DFT results

Within DFT (PBEsol), wurtzite AlSb (P63mc) is found to have a minimum optical phonon frequency ω_min at the Γ point (imaginary modes negative) of 43.83 cm⁻¹.
Within DFT (r2SCAN), fcc Fe (remark: not the ground state) is found to have a net spin moment of 2.83 μB/atom. As measured, Fe (fcc, Fm-3m) has a saturation moment per atom of 2.5 μB (film, metastable fcc, epitaxial, high-spin, lattice constant 3.65 A).
Hf2NTe (Pmm2) was studied in DFT (PBE), where its volume per atom equals 18.0 A^3/atom.
Within DFT (LDA), ZrSi2O6 (C222) (lattice parameters set to GeSi2O6 values) is found to have a conduction-band effective mass of 0.72 m₀.
MgZnO2 (P-4m2) was studied in HSE06@PBE, where its theoretical VBM–CBM gap equals 3.87 eV. In experiments on Mg0.5Zn0.5O (alloy), the band gap is 4.5 eV (film).
Within MACE-MPA-0 (machine-learned potential), Mn3AsC (Pm-3m) (remark: not the ground state) is found to have an enthalpy of formation of -0.05 eV per atom.
Within DFT (r2SCAN), RuCoSi4 (R-3m) (under 10 GPa) (remark: doubtful: the average over energy may be far from the value at the Fermi level itself, and can even change the other way) is found to have an electronic density of states near the Fermi level (within about 0.2 eV) of 0.275 states/eV per atom.
IrCo2Si6 (P-3m1) was studied in DFT (r2SCAN), where its electronic density of states near the Fermi level (within about 0.2 eV) equals 0.280 states/eV per atom.
Within DFT (PBE), CsCl-type CoSi (Pm-3m) is found to have a net spin moment of 0.27 μB/atom.
Within DFT (PBEsol), KLaTi2O6 (I-42m) (+3% (001) biaxial strain) is found to have an E_strain of 21.00 meV atom⁻¹ and a direction-averaged in-plane stress σ_ip (positive for tension) of 9.196 GPa.
Within DFT (r2SCAN), HfZr3O8 (Pmm2) (+1.5% biaxial strain in the (010) plane) is found to have an E_strain of 4.284 meV atom⁻¹ and a direction-averaged in-plane stress σ_ip (positive for tension) of 3.888 GPa.
Within MACE-MPA-0 (machine-learned potential), CuZnCr4O8 (I-4m2) (+3.6% (100) biaxial strain) is found to have a volume per atom of 11.2 A^3/atom.
Within SevenNet-l3i5+D3(BJ) (machine-learned potential), KLaZr2O6 (Amm2) (remark: without LO-TO splitting) is found to have a highest phonon wavenumber at q = 0 (without LO–TO splitting) of 744 cm⁻¹.
A sheet of Mo2Nb2Se3Te5 was studied in DFT (r2SCAN), where its electronic density of states near the Fermi level (within about 0.2 eV) equals 0.406 states/eV per atom.
Hf2NbTi3C6 (C2/m) (-2.4% biaxial strain in the (001) plane) was studied in SCAN, where its electronic density of states near the Fermi level (within about 0.4 eV) equals 0.187 states/eV per atom.
Within B3PW91, Ge4SSe2Te (Pm) (-2.25% uniaxial strain parallel to [010]) is found to have a theoretical VBM–CBM gap of 1.39 eV.
Within revPBE+D3, RbLuSe2 (R-3m) (sheared by +6.75% between the [11-20] and [1-100] axes) is found to have a minimum optical phonon frequency ω_min at the Γ point (imaginary modes negative) of 62.77 cm⁻¹.
Within DFT (PBEsol), Sr3HfTiO7 (I4mm) (+1% (110) biaxial strain) is found to have a volume per atom of 13.8 A^3/atom.
Pt7Cu (Fm-3m) was studied in DFT (PBE), where its enthalpy of formation equals -0.07 eV per atom.
Y3Sc2AlN6 (Cm) (+1.6% (100) biaxial strain) was studied in DFT (r2SCAN), where its E_strain equals 7.040 meV atom⁻¹ and its direction-averaged in-plane stress σ_ip (positive for tension) equals 5.520 GPa.
Within PW91, Pb2ZrNbO6 (P4/mmm) is found to have an electronic density of states near the Fermi level (within about 0.2 eV) of 0.328 states/eV per atom.
Within DFT (PBEsol), TiTa3 (R-3m) is found to have a mass per unit volume of 14.13 g/cc, an average nearest-neighbor distance of 2.820 Å, a unit cell dimension a of 9.233 Å, a c-axis lattice parameter of 2.820 Å and an average Ta-site bond length (8 nearest neighbors) of 2.825 Å.
Within SevenNet-l3i5 (machine-learned potential), cubic Laves phase Be2Ta (under 9 GPa) is found to have a volume per atom of 11.1 A^3/atom.
Within DFT (PBEsol), Zr3CN2 (Immm) is found to have a volume per atom of 12.1 A^3/atom.
GaAl2PAs2 (P3m1) (+2.25% biaxial strain in (0001), no Poisson relaxation) was studied in DFT (PBE) (remark: doubtful), where its static relative permittivity equals 13.3.
Within MS2, antifluorite Mg2Pb is found to have a volume per atom of 26.6 A^3/atom. In experiments on it, the volume is 26.62 Å³/atom (diffraction).
Within rev-vdW-DF2, W2SSeTe2 (P3m1) (-3% biaxial strain in the (0001) plane) is found to have a conduction-band effective mass of 0.48 m₀.
BaCr3O7 (Pmmn) was studied in DFT (r2SCAN), where its largest atomic spin magnetic moment equals 2.300 μ_B.
Within DFT (PBEsol), La2Mg3Cd5 (Amm2) is found to have an electronic density of states near the Fermi level (within about 0.2 eV) of 0.687 states/eV per atom.
Fe3Ni4Hg (Pmmm) was studied in DFT (PBE), where its enthalpy of formation equals 0.09 eV per atom.
Within rVV10, Ti2Cd (I4/mmm) is found to have an electronic density of states near the Fermi level (within about 0.2 eV) of 0.699 states/eV per atom and an average Fermi velocity of 2.660 10⁵ m/s.
cubic BaZrO3 (Pm-3m) (P = 8 GPa, relaxed from Amm2) was studied in PET-OMat-S (machine-learned potential), where its volume per atom equals 14.5 A^3/atom. As measured, BaZrO3 (Pm-3m) at ambient pressure has a volume of 14.73 Å³/atom (diffraction).